Relaxed structures from a DFT study of Ta on Mo's site in MoSe2 (P63/mmc)

They can include metastable forms and reference structures, such as a clean host or a free molecule. Learned potentials proposed many of the starting structures, and made any amorphous part.

A periodic cell (Mo17Se36Ta, net moment 1 μB), relaxed in DD-RSH-CAM:
54
Lattice="9.916 0 0 4.958 8.5875 0 0 0 13.0926" pbc="T T T"
Se 1.685 0.94 1.621
Se 8.238 0.942 1.62
Se 4.963 0.957 1.636
Se 3.305 3.819 1.644
Se 6.615 3.821 1.645
Se 9.918 3.855 1.621
Se 4.962 6.683 1.645
Se 8.268 6.685 1.641
Se 11.571 6.686 1.637
Mo 3.318 1.9 3.273
Mo 6.593 1.904 3.273
Ta 9.91 1.904 3.272
Mo 4.954 4.768 3.273
Mo 8.26 4.785 3.272
Mo 11.567 4.786 3.272
Mo 6.62 7.623 3.273
Mo 9.915 7.634 3.273
Mo 13.209 7.622 3.273
Se 1.684 0.94 4.924
Se 8.238 0.941 4.924
Se 4.963 0.957 4.909
Se 3.305 3.819 4.901
Se 6.615 3.821 4.9
Se 9.918 3.855 4.923
Se 4.962 6.683 4.9
Se 8.268 6.684 4.903
Se 11.571 6.686 4.908
Se 3.306 1.906 8.177
Se 6.612 1.907 8.177
Se 9.917 1.907 8.176
Se 4.959 4.769 8.177
Se 8.264 4.769 8.177
Se 11.569 4.769 8.177
Se 6.612 7.632 8.178
Se 9.917 7.633 8.177
Se 13.222 7.633 8.177
Mo 1.657 0.959 9.813
Mo 4.963 0.959 9.813
Mo 8.268 0.959 9.813
Mo 3.31 3.821 9.813
Mo 6.615 3.821 9.813
Mo 9.921 3.821 9.813
Mo 4.962 6.683 9.813
Mo 8.268 6.683 9.813
Mo 11.573 6.684 9.813
Se 6.611 1.91 11.45
Se 8.263 4.772 11.449
Se 11.568 4.773 11.45
Se 6.61 7.635 11.45
Se 9.916 7.635 11.45
Se 13.221 7.635 11.45
Se 3.305 1.91 11.45
Se 9.916 1.91 11.45
Se 4.957 4.772 11.45

A periodic cell (Mo17Se36Ta, charge -1), relaxed in DD-RSH-CAM:
54
Lattice="9.916 0 0 4.958 8.5875 0 0 0 13.0926" pbc="T T T"
Se 1.68 0.938 1.601
Se 8.236 0.939 1.603
Se 4.96 0.953 1.613
Se 3.303 3.816 1.628
Se 6.612 3.817 1.627
Se 9.916 3.851 1.601
Se 4.959 6.681 1.627
Se 8.264 6.68 1.625
Se 11.569 6.681 1.615
Mo 3.318 1.897 3.257
Mo 6.589 1.9 3.257
Ta 9.911 1.903 3.26
Mo 4.955 4.767 3.257
Mo 8.257 4.778 3.258
Mo 11.566 4.784 3.257
Mo 6.616 7.621 3.259
Mo 9.915 7.631 3.257
Mo 13.206 7.616 3.258
Se 1.684 0.937 4.916
Se 8.235 0.937 4.913
Se 4.96 0.952 4.901
Se 3.304 3.815 4.886
Se 6.611 3.817 4.888
Se 9.917 3.849 4.915
Se 4.958 6.678 4.889
Se 8.266 6.68 4.891
Se 11.568 6.681 4.899
Se 3.306 1.909 8.168
Se 6.611 1.909 8.168
Se 9.917 1.908 8.166
Se 4.958 4.771 8.167
Se 8.263 4.771 8.168
Se 11.57 4.771 8.167
Se 6.61 7.632 8.168
Se 9.916 7.634 8.168
Se 13.223 7.633 8.167
Mo 1.657 0.957 9.805
Mo 4.963 0.958 9.806
Mo 8.268 0.958 9.805
Mo 3.31 3.82 9.806
Mo 6.614 3.82 9.806
Mo 9.92 3.82 9.805
Mo 4.962 6.681 9.806
Mo 8.267 6.682 9.806
Mo 11.574 6.682 9.806
Se 3.305 1.907 11.444
Se 6.613 1.907 11.444
Se 9.917 1.907 11.444
Se 4.959 4.77 11.446
Se 8.264 4.77 11.444
Se 11.569 4.77 11.444
Se 6.611 7.633 11.444
Se 9.917 7.632 11.444
Se 13.223 7.633 11.444

A periodic cell (Mo17Se36Ta, charge +1, net moment 2 μB), relaxed in DD-RSH-CAM:
54
Lattice="9.916 0 0 4.958 8.5875 0 0 0 13.0926" pbc="T T T"
Se 1.69 0.93 1.609
Se 8.233 0.936 1.621
Se 4.955 0.957 1.631
Se 3.314 3.82 1.635
Se 6.617 3.818 1.639
Se 9.913 3.865 1.612
Se 4.963 6.687 1.638
Se 8.277 6.687 1.62
Se 11.564 6.676 1.631
Mo 3.314 1.913 3.272
Mo 6.579 1.903 3.275
Ta 9.929 1.913 3.272
Mo 4.962 4.774 3.272
Mo 8.253 4.806 3.274
Mo 11.576 4.776 3.272
Mo 6.635 7.606 3.269
Mo 9.914 7.633 3.272
Mo 13.2 7.609 3.269
Se 1.691 0.931 4.933
Se 8.231 0.939 4.922
Se 4.952 0.956 4.913
Se 3.311 3.825 4.908
Se 6.618 3.82 4.906
Se 9.912 3.864 4.933
Se 4.961 6.687 4.904
Se 8.274 6.691 4.923
Se 11.568 6.679 4.912
Se 3.307 1.908 8.18
Se 6.61 1.906 8.18
Se 9.916 1.907 8.18
Se 4.958 4.769 8.181
Se 8.264 4.77 8.18
Se 11.568 4.769 8.179
Se 6.61 7.631 8.18
Se 9.916 7.633 8.181
Se 13.222 7.633 8.18
Mo 1.657 0.958 9.813
Mo 4.962 0.959 9.815
Mo 8.268 0.959 9.814
Mo 3.31 3.821 9.814
Mo 6.615 3.82 9.813
Mo 9.92 3.822 9.815
Mo 4.962 6.684 9.814
Mo 8.268 6.684 9.814
Mo 11.574 6.683 9.813
Se 3.303 1.909 11.448
Se 6.611 1.909 11.448
Se 9.915 1.909 11.448
Se 4.957 4.772 11.447
Se 8.261 4.772 11.448
Se 11.569 4.772 11.448
Se 6.611 7.634 11.448
Se 9.916 7.633 11.447
Se 13.219 7.634 11.448
